We ran r2SCAN meta-GGA on MgCdTe2 (space group P-4m2) and found that its high-frequency dielectric constant ε∞ is 6.05.
We ran linear response in r2SCAN on CuAl5 (space group P4/mmm) and found that its λe-ph is 0.39.
We ran r2SCAN meta-GGA on KLiTiF6 (space group P312) and found that its mean atomic volume is 14.8 Å^3/atom.
When Pr5As4S (space group I4/m) is calculated with r2SCAN meta-GGA, the B0 is 76 GPa.
We ran r2SCAN meta-GGA on YRhGa3Ge (space group I4mm) and found that its shear modulus of elasticity is 45 GPa and its Young's modulus (Y) is 116 GPa.
When SrCuAs (space group P63/mmc) is calculated with HSE06 hybrid DFT, the computed band gap Eg is 0.70 eV.
We ran r2SCAN+rVV10 on Si2Se (space group Pmmn) and found that its mean atomic volume is 22.1 Å^3/atom.
We ran HSE06 hybrid DFT on Ba2AgCoN2 (space group Pmmm) (temperature: 300) and found that its relative contribution of four-phonon processes to the scattering of heat-carrying modes at room temperature, from the Boltzmann transport equation with HSE06 is 19.2 % and its phonon mean free path at which the normalized cumulative κL reaches 0.5 (BTE with HSE06, T = 300 K) is 16.5 nm.
When Cs2Pd3S4 (space group Fmmm) is calculated with HSE06 hybrid DFT, the net magnetic moment μ is 0.00 μB/atom.
When the (001) surface of YTeBr (space group Pmmn) is calculated with r2SCAN+rVV10, the surface energy σ is 0.11 J/m^2.
We ran r2SCAN meta-GGA on Sc2Os5B4 (space group Pbam) and found that its shear modulus of elasticity is 161 GPa and its Young's modulus (Y) is 408 GPa.
When CrCoSi (space group Pnma) is calculated with r2SCAN meta-GGA, the density is 6.43 g/cc, the energy above the convex hull of competing phases is -62 meV per atom and the cohesive energy is 4.68 eV per atom.
We ran r2SCAN meta-GGA on Ba3Cu4As4 (space group Immm) and found that its density is 6.62 g/cc, its energy above the convex hull of competing phases is 141 meV per atom, its cohesive energy is 3.65 eV per atom and its N(EF) is 0.13 per eV per atom.
We ran r2SCAN+rVV10 on hafnium molybdate (HfMo2O8) (space group P-3m1) and found that its net magnetic moment μ is 0.00 μB/atom.
We ran r2SCAN+rVV10 on BiSbTe3 (space group R3m) and found that its net magnetic moment μ is 0.00 μB/atom.
When Hf3SnO8 (alloy, Pbcn) is measured, the linear thermal expansion coefficient is 4 10⁻⁶/K (303 to 1073 K, approximate mean over 30 to 800 degC). We ran r2SCAN, quasi-harmonic to first order on Hf3SnO8 (space group P2) and found that its average linear CTE at room temperature (r2SCAN) is 2.9 ×10⁻⁶ K⁻¹, its linear thermal expansivity α averaged from 300 K to 1000 K using the r2SCAN meta-GGA is 4.1 ×10⁻⁶ K⁻¹, its average Grüneisen parameter at room temperature (r2SCAN) is 0.63 and its (∂P/∂T)_V at room temperature (r2SCAN) is 1.64 MPa/K.